DFT results

DFT-HSE06 predicts that Cu2GaS3 (Cc) has a ρ of 4.36 g/cm³ and an E_compound − E_competing phases of 55 meV/atom.
DFT-r2SCAN predicts that the (102) surface of NaZn2GaTe4 (I-42m) has a valence band maximum below the vacuum level of 5.42 eV.
DFT-r2SCAN gives Th7Ir3 (P63mc) a formation energy per atom of -0.71 eV per atom.
DFT-HSE06 gives Tl4SiS4 (Cc) an ω_max(Γ) in HSE06 without LO-TO splitting of 518 1/cm, a HSE06 differential Raman cross section per unit volume of the most intense peak between 150 and 450 cm⁻¹ of 381.1 10⁻⁹ per cm and steradian, a HSE06 Raman efficiency summed over all non-longitudinal modes between 150 and 450 cm⁻¹ of 1144.2 10⁻⁹ per cm and steradian and an integrated intensity of the strongest Raman peak between 150 and 450 cm⁻¹ relative to the whole spectrum (HSE06) of 8 %.
Meep, on r2SCAN gives Hf3IrCu2 (P-3m1) an image contrast of the mask's dense lines of 93.8 % and a mask ΔBF between two pitches of 6.5 nm.
DFT-r2SCAN gives SrCaCoN2 (C2/m) a cutoff MFP giving half of the total lattice thermal conductivity at 300 K by the BTE with the r2SCAN meta-GGA of 19.1 nm and a four-phonon contribution to the total scattering rate of heat-carrying phonons at 300 K (BTE, r2SCAN) of 6.7 %.
r2SCAN+rVV10 predicts that the (101) surface of Ba5Sb2O2 (Cc) has a surface energy γ of 0.63 J/m².
DFT-HSE06 gives BaCd2O3 (Immm) a calculated minimum direct band gap of 2.26 eV and a calculated SOC-corrected band gap of 1.56 eV.
r2SCANh gives CdAlSbSe (R3m) a calculated minimum direct band gap of 1.38 eV, a ρ of 4.90 g/cm³ and an E_compound − E_competing phases of -29 meV/atom.
G0W0 from r2SCAN (with r2SCAN's spin-orbit coupling added) gives Mg2InAsN4 (Pmn21) a calculated min. direct gap (G0W0, incl. SOC) of 3.36 eV and a smallest vertical gap minus band gap by single-shot GW including spin-orbit effects of 0.07 eV.
Meep, on r2SCAN gives Ca2Rh3P (R-3m) an extinction ratio of the wire-grid polarizer at 365 nm of 19.6 dB and a WGP transmittance T at λ = 365 nm of 63 %.
DFT-r2SCAN gives Ag2S3 (Fdd2) a volume per atom of 23.6 Å³ per atom.
DFT-r2SCAN predicts that Li2PdIn (F-43m) has a photon-energy span of the hyperbolic band of 0.00 eV, a CIELAB chroma C*_ab of 25, a L* colour parameter of 92, an a* (redness/greenness) of -4, a b* color value (+ yellow, − blue) of 24 and a smallest principal plasma frequency ħω_p of 7.34 eV.
r2SCAN+U gives Ba4Mo3O10 (I4/mmm) a lowest optical phonon frequency of 55 1/cm.
DFT-r2SCAN predicts that Y4PtIn (F-43m) has a net magnetic moment μ of 0.00 μ_B/atom.
DFT-r2SCAN gives ordered CuAlTe0.5Se1.5 (C2) a formation energy per atom of -0.66 eV per atom.
Boltzmann equation in r2SCAN+rVV10, with Mg's mass set to 6.9 gives ilmenite-type magnesium metagermanate (temperature: 300, grain: 20, mass of: Mg, mass: 6.9) a mean LTC at 300 K and 20 nm grain size from BTE calculations with the r2SCAN meta-GGA after changing one element's atomic mass of 6.16 W/(m·K).
When Tl2O3 (Ia-3) is measured, the volume is 14.62 Å³/atom (diffraction). PBE0 predicts that corundum-type thallium(III) oxide has a volume per atom of 14.2 Å³ per atom.
r2SCAN+U gives Ga2UO6 (P-31m) a net magnetic moment μ of 0.00 μ_B/atom.
DFT-r2SCAN predicts that Ag3CuS2 (I41/a) has an incompressibility of 43 GPa.
DFT-r2SCAN gives the (130) surface of Zr3Ru (Cmcm) a work function φ of 3.91 eV.
DFT-r2SCAN gives the (010) surface of YZr2N3 (Immm) a surface energy γ of 1.39 J/m².
DFT-r2SCAN gives the (311) surface of silicon disulfide (Fd-3m) a surface energy γ of 0.33 J/m².
phonons alone in r2SCAN, at 300 K gives V2Ru2Ge (I4/mmm) a mean free path of conduction electrons at 300 K with the r2SCAN meta-GGA of 5.5 nm.
DFT-r2SCAN predicts that HoTaO4 (C2/c) has a ρ of 9.39 g/cm³ and an E_compound − E_competing phases of -66 meV/atom.
DFT-PBEsol gives SrMgIn3 (I-4m2) an electron-phonon resistivity at 300 K of 20.8 μΩ-cm.
DFT-HSE06 predicts that sodium hexahydroxogermanate (R-3) has a calculated electronic band gap of 6.27 eV.
DFT-r2SCAN predicts that the (31-3) surface of Fe13Ge2 (C2/m) has a surface energy γ of 2.19 J/m².
r2SCAN+rVV10 gives ordered Ga0.875Al0.125As (F-43m) an incompressibility of 75 GPa.
Boltzmann equation in the hybrid HSE06 predicts that ilmenite NaSbO3 (R-3) (temperature: 300) has an average lattice thermal conductivity at 300 K from the Boltzmann transport equation (HSE06) of 9.19 W/(m·K), a κ_L along the lowest-κ direction at 300 K (HSE06, BTE) of 3.03 W/(m·K), a max/min LTC anisotropy at 300 K (DFT-HSE06 + BTE) of 4.05, an average fractional linewidth Γ/ω at T = 300 K from the HSE06 phonon BTE of 1.48 % and a coherence fraction κ_C/κ_L at 300 K (HSE06, BTE) of 2.36 %.
Meep, on r2SCAN with the gap of HSE06 predicts that CaPbZr2O6 (Pmc21) has a flat-lens zone efficiency η under 532 nm illumination of 42.8 %.
HSEsol predicts that CdZn4Se5 (I-4m2) has a formation energy per atom of -0.83 eV per atom.